ZrVN2 (P-6m2) / PBE (remark: without LO-TO splitting) / highest-frequency Γ mode without LO–TO splitting: 628 1/cm
Ta4Co6RhCu (Cm) / PET-OMat-S (machine-learned potential) (remark: without LO-TO splitting) / highest-frequency Γ mode without LO–TO splitting: 365 1/cm
Ga2PAs (P3m1) / MACE-MPA-0 (machine-learned potential) (remark: without LO-TO splitting) / highest-frequency Γ mode without LO–TO splitting: 325 1/cm
Cd5S2Se2Te (I-4m2) / PBEsol+D3 (remark: without LO-TO splitting) / highest-frequency Γ mode without LO–TO splitting: 298 1/cm
1T-stannic selenide, -1.5% strain applied along the [0001] axis / MACE-MPA-0+D3(BJ) (machine-learned potential) (remark: without LO-TO splitting) / highest-frequency Γ mode without LO–TO splitting: 212 1/cm
LaY4N5 (R-3m), +1% biaxial strain in the (0001) plane / PBE (remark: without LO-TO splitting) / highest-frequency Γ mode without LO–TO splitting: 520 1/cm
NaLiTaNbO6 (R3) / LDA (remark: without LO-TO splitting) / highest-frequency Γ mode without LO–TO splitting: 924 1/cm
MgZnO2 (Cmmm) / PBE+D3 (remark: without LO-TO splitting) / highest-frequency Γ mode without LO–TO splitting: 590 1/cm
4H-carborundum (P63mc) / PBE (remark: without LO-TO splitting) / highest-frequency Γ mode without LO–TO splitting: 894 1/cm; vs experimental value: SiC (3C (zinc blende), F-43m): highest zone-centre phonon = 797.5 cm⁻¹ (292 K, FTIR reflectance)
rock salt cobalt monohydride / PBEsol (remark: without LO-TO splitting) / highest-frequency Γ mode without LO–TO splitting: 760 1/cm
Ca2PbZrO6 (Fm-3m) / MACE-MPA-0 (machine-learned potential) (remark: without LO-TO splitting) / highest-frequency Γ mode without LO–TO splitting: 795 1/cm
Pt3NiAl4 (R3), under biaxial strain of +0.5% in the (0001) plane / r²SCAN (remark: without LO-TO splitting) / highest-frequency Γ mode without LO–TO splitting: 366 1/cm
ScAlN2 (P-6m2), +1.5% [1-100]/[0001] shear strain / LDA (remark: without LO-TO splitting) / highest-frequency Γ mode without LO–TO splitting: 685 1/cm
copper antimony disulphide (C2/c) / PET-OMAD-S (machine-learned potential) (remark: without LO-TO splitting) / highest-frequency Γ mode without LO–TO splitting: 350 1/cm; vs experimental value: CuSbS2 (chalcostibite, Pnma): highest zone-centre phonon = 335 cm⁻¹ (film, Raman)
SnGe3Te4 (C2/m) / MACE-MPA-0 (machine-learned potential) (remark: without LO-TO splitting) / highest-frequency Γ mode without LO–TO splitting: 154 1/cm
CsSnI2Br (P4/mmm), under biaxial strain of +1.6% in the (001) plane / revPBE (remark: without LO-TO splitting) / highest-frequency Γ mode without LO–TO splitting: 36 1/cm